Simulation summary

DFT (PBEsol) predicts that the (110) surface of TaMn2Ge [Fm-3m] (4.2 Å film) has a DOS within ~0.2 eV of EF of 0.895 states/eV per atom, a spin polarisation near the Fermi level of -19.01 % and a largest on-site spin moment of 1.813 μB. HSE06 hybrid DFT gives the point defect Va(B)[0] (next to 2 N) in B3NPAs [Cm] (supercell size: 24 atoms, reference: pure elements) (remark: doubtful: it includes the strain energy of another functional's geometry) a formation energy E_f of 2.43 eV. r2SCAN meta-GGA predicts that the strontium copper oxide SrCuO2 [Cmcm] has an a-axis lattice constant of 3.597 angstrom, a b of 16.12 angstrom, a unit cell dimension c of 3.931 angstrom, a mass density of 5.336 g cm⁻³, a mean nearest-neighbor separation of 2.035 angstrom and a shortest interatomic distance of 1.884 angstrom. Experiment gives it a = 3.57, b = 16.32, c = 3.91 Å (300 K, on the paper's own axes) and a density of 5.32 g/cm³ (single crystal, X-ray density). r2SCAN meta-GGA gives the point defect Ta(Hf) in dihafnium silicide [I4/mcm] (1 in every 16 substituted) a substitution energy E_sub of 0.26 eV. HSE06 hybrid DFT predicts that a (100)-oriented surface of Ca-Ti-Ir compound CaTi2Ir2 [I4/mmm] (thickness t = 4.2 Å) (remark: doubtful: it includes the strain energy of another functional's geometry) has a specific surface energy of 1.63 J/m2. HSE06 hybrid DFT predicts that the point defect As(S) (site 1 of 3) in MgZn5S3Se3 [Pm] (1 in every 6 substituted) has a calculated widest band gap in the vicinity of the Fermi level of 1.875 eV and a calculated E_LUMO − E_HOMO of 0.000 eV. r2SCAN meta-GGA gives a neutral Sb-on-In antisite (site 2 of 2) in InAl2Sb3 [Pm] (48-atom cell, from the pure elements) a formation energy E_f of 1.80 eV. r²SCAN+D3(BJ) gives the Al2BP3(100) surface [Imm2] (thickness t = 3.6 Å) an electron affinity of 3.81 eV.